Q: What does r²SCAN give for Ca3InAs3 (Pnma)?
A: The volume is 25.9 Å³ per atom.

Task: estimate the r²SCAN result for SrNi3Cd5 (I4mm).
Answer: volume 19.4 Å³ per atom

Task: estimate the r²SCAN result for Li3In2 (R-3m).
Answer: phonon-limited resistivity at 300 K along the best direction in r2SCAN 10.34 μΩ cm, ratio of the highest to the lowest resistivity by direction in r2SCAN 1.55, phonon-limited resistivity at 77 K by Ziman's formula in r2SCAN 1.89 μΩ cm, rise of the phonon-limited resistivity with temperature at 300 K in r2SCAN 0.371 % per K, Drude lifetime of the electrons at 300 K in r2SCAN 13.9 fs and plasma energy in r2SCAN 5.49 eV

Task: estimate the r²SCAN result for CaNb2O4 (Pbcm).
Answer: volume 12.6 Å³ per atom
In experiments on it, the volume is 12.55 Å³/atom (diffraction).